Calculated properties

Q: What does GGA-PBE give for HgZn3S3Se (P3m1)?
A: The V/N is 22.6 A^3/atom.

Experiment gives unstrained BiSBr (Pnma) a volume of 26.00 Å³/atom (diffraction).
Q: What does PBE+D3(BJ) give for demicheleite-(Br) (bismuth sulfobromide) (Pnma) (under uniaxial strain of +2.25% in the [010] direction)?
A: The V/N is 26.9 A^3/atom.

Q: What does GFN1-xTB (tight binding) give for ZrSi3C2Ge2 (R3m) (at 5 GPa)?
A: The V/N is 16.5 A^3/atom.

Task: estimate the r²SCAN result for SiSn (I-4m2).
Answer: V/N 21.5 A^3/atom

Task: estimate the MACE-MPA-0 (machine-learned potential) result for NaYIr5Ag5 (Cmm2) (at 6 GPa).
Answer: V/N 18.3 A^3/atom

Q: What does GGA-PBEsol give for ordered AlP0.2As0.8 (Cm)?
A: The V/N is 22.3 A^3/atom.

Q: What does GGA-PBE give for Pb2CuHgO4 (P4/mmm)?
A: The V/N is 17.2 A^3/atom.

Q: What does GGA-PBE give for PtRuNi2Si4 (Pm) (biaxially strained by +1.6% in the (001) plane)?
A: The V/N is 13.7 A^3/atom.

Task: estimate the LAK result for ordered InSb0.25As0.75 (P-43m) (biaxially strained by +3% in the (001) plane).
Answer: V/N 32.6 A^3/atom

Task: estimate the GGA-PBE result for W2Co2CS (Pmn2_1) (under uniaxial strain of +2% in the [010] direction).
Answer: V/N 11.4 A^3/atom

Q: What does Tersoff (force field) give for GeSi11 (Cm) (biaxially strained by -0.8% in the (001) plane)?
A: The V/N is 20.0 A^3/atom.

Task: estimate the GGA-PBEsol result for A15 V3As (Pm-3n) (biaxially strained by +1% in the (110) plane).
Answer: V/N 12.9 A^3/atom

As measured, unstrained Fe3N (P6322) has a volume of 10.58 Å³/atom (diffraction).
Task: estimate the GGA-PBEsol result for ε-triiron nitride (biaxially strained by -1% in the (11-20) plane).
Answer: V/N 9.6 A^3/atom

Task: estimate the GGA-PBEsol result for ZrNi4Zn (F-43m).
Answer: V/N 12.4 A^3/atom

Task: estimate the r²SCAN result for zirconium disulfide (ZrS2) (P2_1/c).
Answer: V/N 20.7 A^3/atom

Q: What does rev-vdW-DF2 give for W4S7Se (P3m1) (-1% uniaxial strain along [11-20])?
A: The V/N is 18.2 A^3/atom.

Q: What does MACE-MPA-0 (machine-learned potential) give for MnFe2Pd4Ni5 (Pmm2) (biaxially strained by -1.2% in the (100) plane)?
A: The V/N is 12.9 A^3/atom.

Task: estimate the r²SCAN result for Sc3GaAl2N6 (Amm2) (biaxially strained by -2.4% in the (100) plane).
Answer: V/N 11.5 A^3/atom

Task: estimate the EAM (force field) result for TiW3 (P2/m) (under uniaxial strain of +0.75% in the [001] direction).
Answer: V/N 16.4 A^3/atom

Q: What does GGA-PBEsol give for LaLuO3 (P3m1) (+3% biaxial strain in the (0001) plane)?
A: The V/N is 14.6 A^3/atom.

Task: estimate the rev-vdW-DF2 result for GaB5P3As3 (P3m1).
Answer: V/N 14.1 A^3/atom

In experiments on CsHgBr3 (Pm-3m) at ambient pressure, the volume is 38.42 Å³/atom (diffraction).
Q: What does PET-OMat-S (machine-learned potential) give for CsHgBr3 (Pm-3m) (at 0.5 GPa)?
A: The V/N is 35.9 A^3/atom.

Q: What does MACE-MPA-0 (machine-learned potential) give for Nb8Al2C3N3 (P-3m1)?
A: The V/N is 12.9 A^3/atom.

As measured, AlNi (Pm-3m) has a volume of 11.96 Å³/atom (diffraction).
Q: What does EAM (force field) give for B2 AlNi (Pm-3m)?
A: The V/N is 11.4 A^3/atom.